Q: What does r2SCAN meta-GGA give for tetragonal HgSn2SeTe2 (space group I4/mmm)?
A: The average volume per atom is 29.8 Å³/atom.

Q: What does MACE-MPA-0 (machine-learned potential) give for trigonal Zn7PbO8 (space group P3m1)?
A: The average volume per atom is 13.4 Å³/atom.

Task: estimate the rVV10 result for monoclinic C3HClS3 (space group P21/c).
Answer: average volume per atom 17.6 Å³/atom
Experimentally, it has a volume of 18.71 Å³/atom (295 K, diffraction).

Task: estimate the MACE-MPA-0 (machine-learned potential) result for monoclinic NiPd2ZrSi4 (space group Pm) (+0.75% (100) biaxial strain).
Answer: average volume per atom 14.9 Å³/atom

Q: What does GFN1-xTB (tight binding) give for cubic CuPt7 (space group Fm-3m) (+2% (001) biaxial strain)?
A: The average volume per atom is 16.9 Å³/atom.
When unstrained CuPt7 (Fm-3m) is measured, the volume is 14.77 Å³/atom (diffraction).

Q: What does HSE06 hybrid DFT give for triclinic V2CuO6 (space group P-1) (-1.6% (001) biaxial strain)?
A: The average volume per atom is 12.8 Å³/atom.

Task: estimate the PET-OMat-S+D3(BJ) (machine-learned potential) result for rhombohedral Ga6ScAs7 (space group R3m).
Answer: average volume per atom 23.6 Å³/atom

Q: What does DFT-LDA give for triclinic C34H42N6NiS4 (space group P-1) (remark: doubtful: the cell isn't fully relaxed)?
A: The average volume per atom is 9.2 Å³/atom.
In experiments on C34H42N6NiS4 (P-1), the volume is 10.96 Å³/atom (296 K, diffraction).

Task: estimate the HSE06 hybrid DFT result for orthorhombic Ga2InPd2RuMg3 (space group Amm2).
Answer: average volume per atom 17.0 Å³/atom

Task: estimate the r2SCAN+D4 result for hexagonal BiNaCs2 (space group P63/mmc).
Answer: average volume per atom 47.7 Å³/atom

Q: What does r2SCAN meta-GGA give for C14 TaCo2 (space group P63/mmc) (+0.5% biaxial strain in the (0001) plane)?
A: The average volume per atom is 12.4 Å³/atom.
In the lab, unstrained TaCo2 (Fd-3m) shows a volume of 12.59 Å³/atom (diffraction).

Q: What does MACE-MPA-0 (machine-learned potential) give for tetragonal PdPtHf4 (space group P4/mmm) (-1.5% (001) biaxial strain)?
A: The average volume per atom is 19.3 Å³/atom.

Q: What does PET-OMAD-S (machine-learned potential) give for cubic CsH (space group Pm-3m)?
A: The average volume per atom is 26.0 Å³/atom.
Experimentally, CsH (Fm-3m) has a volume of 32.40 Å³/atom (diffraction).

Task: estimate the DFT (PBEsol) result for tetragonal Al2Mo3 (space group P4/mbm).
Answer: average volume per atom 15.0 Å³/atom

Q: What does HSE06 hybrid DFT give for hexagonal Ag6La2Ca (space group P6/mmm)?
A: The average volume per atom is 25.1 Å³/atom.

Q: What does rev-vdW-DF2 give for rhombohedral Bi2CdS4 (space group R-3m)?
A: The average volume per atom is 24.4 Å³/atom.